La3SbTe3 (P213) by r²SCAN+rVV10 → B0 57 GPa
Mg₂PbO₄ (P4₁22) by r2SCAN → B0 131 GPa
Ba2Ta7O9S (P4/nmm) by r2SCAN → B0 160 GPa
Zr13Hg6N8 (P-3m1) by r2SCAN → B0 153 GPa
gamma-V₂Cu₂O₇ by r²SCAN+U+rVV10 → B0 36 GPa [experiment: bulk modulus = 67 GPa (give or take 8, at room temperature, by x-ray diffraction under pressure, on a single crystal)]
CsSrRu3IrAs4 (Pmm2) by r2SCAN → B0 63 GPa
Gd15CuO24 (R-3) by r2SCAN → B0 137 GPa
Al₄Ag₃Ta₄C₂ (Pm) by r2SCAN → B0 151 GPa
Bi₃GeVMoO₁₂ (P1) by r2SCAN → B0 74 GPa
Sr5La2Pd17 (P-3m1) by r2SCAN → B0 103 GPa
Nb₁₀C₇ (C2/m) by r2SCAN → B0 236 GPa
Ga₂Y₄O₉ (P2₁/c) by r²SCAN+rVV10 → B0 137 GPa
CrSiO₃ (Pnma) by r²SCAN+U → B0 159 GPa
CaTh₄As₆O₂₄ (I4̄m2) by r2SCAN → B0 123 GPa
B19 IrW by r2SCAN → B0 359 GPa
Au₂MgF₈ (P2₁/c) by r2SCAN → B0 24 GPa
In₂Ni₃Si₂ (P2₁/m) by r2SCAN → B0 97 GPa
Sn₁₂RaTe₁₃ (P1) by r²SCAN+rVV10 → B0 33 GPa
Bi₂CaO₄ (C2/m) by r²SCAN+rVV10 → B0 37 GPa
Nb₂BaCO₃ (I4/mmm) by r2SCAN → B0 165 GPa
Rh₃BaO₆ (Cmcm) by r2SCAN → B0 105 GPa
Sc₃YC₃ (R3c) by r2SCAN → B0 106 GPa
Ga₂Zn₆Ni₅ (I4̄3m) by r2SCAN → B0 149 GPa
RbBa3V2ReO12 (P-3m1) by r2SCAN → B0 50 GPa
SrK₆Si₄O₁₂ (C2/m) by r2SCAN → B0 37 GPa
RuTeS (P2₁/c) by r²SCAN+rVV10 → B0 141 GPa
LiTiWSbO8 (P-421m) by r2SCAN → B0 133 GPa
Hf₂AlSbN₂ (P6₃/mmc) by r2SCAN → B0 184 GPa
ScO(OH) (I4/m) by r²SCAN+rVV10 → B0 86 GPa [experiment: ScO(OH) (Pnma): bulk modulus = 101 GPa (powder, in situ X-ray diffraction to 4.12 GPa)]
VTi₁₅Si₈ (P3̄m1) by r2SCAN → B0 151 GPa
HgAgLaCaO₄ (P2/c) by r2SCAN → B0 83 GPa
IrRhP (Fm3̄m) by r2SCAN → B0 273 GPa